| compound | space group | system | theory | remark | atomic volume [Å³ per atom] | experiment |
|---|---|---|---|---|---|---|
| NiCoPt | #156 | - | DFT-r2SCAN | - | 12.6 | - |
| TiS3 | #63 | - | vdW-DF3-opt1 | - | 18.3 | TiS3 (P21/m): volume = 18.12 Å³/atom (293 K, diffraction) |
| Pt5Co2Fe | #8 | - | DFT-PBEsol | - | 13.7 | - |
| Ge2N2O | #36 | +1.5% uniaxial strain along [100] | DFT-PBEsol | - | 14.1 | unstrained Ge2N2O (Cmc21): volume = 13.68 Å³/atom (diffraction) |
| WZnN2 | #186 | - | mBEEF | - | 10.5 | - |
| InTiF6 | #166 | - | DFT-HSE06 | - | 12.7 | - |
| CaKPO4 | #14 | - | SG4 | - | 17.1 | - |
| C26H16S2 | #13 | - | SevenNet-0+D3(BJ) (machine-learned potential) | doubtful: it relaxed to a cell whose proportions differ from the given one's by over 8% | 10.3 | volume = 10.57 Å³/atom (173 K, diffraction) |
| Lu2TaN3O | Immm | - | DFT-HSE06 | - | 13.2 | - |
| wurtzite ZnSe | - | -1.5% uniaxial strain along [11-20] | Stillinger-Weber (force field) | - | 22.6 | unstrained ZnSe (P63mc): volume = 22.39 Å³/atom (diffraction) |
| Al4CuNi | #12 | - | BEEF-vdW | - | 14.1 | - |
| FeRu2Nb | #123 | - | DFT-PBEsol | - | 14.2 | - |